First-principles data

Within GW (G0W0@LDA), zinc blende GaN ((001) in-plane biaxial strain of +2%) is found to have a theoretical direct band gap of 2.764 eV. In the lab, unstrained GaN (F-43m) shows a band gap of 3.28 eV.